Calculations on L12 Pt₃Cd with HISS+SOC (remark: without LO-TO splitting) yield a highest-frequency Γ mode without LO–TO splitting of 195 cm^-1.
Calculations on ZrMo₂O₈ [#12] (+1.12% shear deformation between [100] and [010]) with PET-OMat-S+D3(BJ) (machine-learned potential) yield a lowest ω_opt(Γ) (< 0 if imaginary) of 71.91 cm^-1.
Calculations on VTl₂F₄ [#139] with HSE06 (remark: doubtful) yield a calculated VBM–CBM gap of 1.20 eV.
With PBEsol+SOC, we obtain for Y₂LuGaO [#123] (at a pressure of 15 GPa) a D(E) averaged from about 0.2 eV below to about 0.2 eV above EF of 0.447 states/eV per atom.
Calculations on Sn₂ZrSe₆ [#148] ((0001) biaxial strain, ε = -3.6%) with r2SCAN+D3(BJ) yield a calculated VBM–CBM gap of 0.46 eV.
Calculations on AlGa₃N₂P₂ [#156] with LAK (remark: doubtful: it includes the strain energy of another functional's geometry) yield a ΔEf of -0.40 eV atom⁻¹.
Calculations on SnCd3Te4 [I-42m] with PBEsol yield a directionally averaged hole effective mass (harmonic mean) of 0.584 m0.
With vdW-DF-cx, we obtain for SnSeTe [#156] a D(E) averaged from about 0.2 eV below to about 0.2 eV above EF of 0.586 states/eV per atom and an average vF of 6.852 10⁵ m/s.
With WC, we obtain for RbMgH2F [P4/mmm] a Debye temperature (elastic) of 459.8 K.
Calculations on FeV [Pm-3m] (-3% biaxial strain in the (001) plane) with r2SCAN+SOC (remark: doubtful) yield a net spin moment of 0.40 μB per atom. Measurements on unstrained FeV (Pm-3m) find a net moment of 0.41 μB/atom (roughly).
Calculations on ScPdSi [#187] with HSE06 yield a calculated VBM–CBM gap of 0.00 eV. Experiment gives ScPdSi (Pnma) a band gap of 0 eV (a metal, no gap).
Calculations on In3BP4 [Pmm2] with PET-OMAD-S (machine-learned potential) yield a lowest ω_opt(Γ) (< 0 if imaginary) of 56.46 cm^-1.